Simulation summary

revPBE predicts that TaIrO4 in Cmmm (remark: without LO-TO splitting) has a highest-frequency Γ mode without LO–TO splitting of 711 1/cm.

DFT (PBE) predicts that La2Co2O3Se2 in I4/mmm (ferromagnetically ordered) has a total magnetic moment per atom of 0.65 μB per atom.

r2SCAN meta-GGA predicts that ilmenite-type MgSnO3 in R-3 (at 2.5 GPa) has a mean atomic volume of 11.1 Å^3/atom.

DFT (PBE) predicts that Sn2GeSi5 in Cm has a lowest zone-center optical phonon frequency (negative if imaginary) of 36.88 1/cm.

revTPSS predicts that MnSbO3 in R3m has a total magnetic moment per atom of 0.80 μB per atom.

DFT-LDA predicts that HfZrGe2O8 in P2 has a calculated direct gap E_g,dir of 3.571 eV.

DFT (PBE) gives α-alane (AlH3) (+2% [0001] uniaxial strain) a lattice constant c of 12.07 Å, a theoretical density of 1.443 g/cm3, an average distance from each atom to its closest neighbor of 1.728 Å, a d_min(Al–first shell) of 1.728 Å, a maximum distance from Al to its first-shell neighbors of 1.728 Å and a ⟨ε_⊥⟩ of -0.511 %. As measured, unstrained AlH3 (R-3c) has a density of 1.48 g/cm³. As measured, unstrained AlH3 (α, R-3c) has a = 4.449, c = 11.804 Å.

PBE+D3(BJ) predicts that rhombohedral MoS2 (+0.75% isotropic strain within the (0001) plane) has an out-of-plane strain ε_⊥ for the (0001) orientation of -0.399 %.

r2SCAN meta-GGA gives PtCuNi in F-43m an average DOS within approximately ±0.2 eV of the Fermi level of 1.032 states/eV per atom, an average band velocity magnitude at E_F of 2.320 10⁵ m/s, a spin polarization near E_F of -74.21 % and a max. atomic spin moment m_s of 0.916 Bohr magnetons.

DFT-LDA predicts that Heusler Co2FeIn in Fm-3m has an average band velocity magnitude at E_F of 4.808 10⁵ m/s and a max. atomic spin moment m_s of 2.739 Bohr magnetons.

DFT (PBE) predicts that Nb8AsP7 in C2 (+1.5% isotropic strain within the (001) plane) has a maximum distance from Nb to its first-shell neighbors of 2.615 Å and an out-of-plane strain ε_⊥ for the (001) orientation of -0.625 %.

PBE+D3(BJ) predicts that GaAlAsSb in P3m1 (+1.6% uniaxial strain along [0001]) has a ΔE vs. the undeformed cell of 2.415 meV per atom and a stress along the uniaxial loading direction (positive for tension) of 1.880 GPa.

DFT (PBEsol) gives Sc2GaAl3N6 in Cm a d_min(Al–first shell) of 1.847 Å and a maximum distance from Al to its first-shell neighbors of 1.983 Å.

DFT-LDA predicts that MgTiO3 in P4mm has a formation energy of -3.04 eV per atom. Measurements on MgTiO3 (geikielite, R-3) find a formation enthalpy of -1572.6 kJ/mol (298.15 K).

r2SCAN meta-GGA predicts that WMo3Te8 in Pmm2 (remark: doubtful: it includes the strain energy of another functional's geometry) has a formation energy of -0.25 eV per atom.

RPBE gives SnMoS4 in P-6m2 a calculated direct gap E_g,dir of 1.122 eV.

GFN1-xTB (tight binding) predicts that γ-CuCl (+1% [001] uniaxial strain) has a ΔE vs. the undeformed cell of 0.133 meV per atom and a stress along the uniaxial loading direction (positive for tension) of 0.212 GPa.

DFT (PBEsol) predicts that Ga4PAs3 in Amm2 has a lowest zone-center optical phonon frequency (negative if imaginary) of 59.27 1/cm.

PBE0@PBE predicts that Li2NbBiO6 in R-3 (+3% uniaxial strain along [0001]) has a calculated energy gap of 3.32 eV.

BLYP gives NbP in P-6m2 a formation energy of -0.88 eV per atom.

DFT (PBE) gives rock-salt InN (remark: doubtful: the gap is so narrow that the bands may be crossed or inverted) a calculated direct gap E_g,dir of 0.868 eV. In experiments on InN (P63mc), the band gap is 0.7 eV (photoluminescence).

DFT (PBE) gives LiNiO6Cl in P312 a mean atomic volume of 10.0 Å^3/atom.

DFT (PBE) gives AuAgHg2 in Fm-3m (keeping the AuAgGa2 lattice) (remark: without LO-TO splitting) a highest-frequency Γ mode without LO–TO splitting of 131 1/cm.

DFT-LDA predicts that SbAlNP in R3m (remark: without LO-TO splitting) has a highest-frequency Γ mode without LO–TO splitting of 605 1/cm.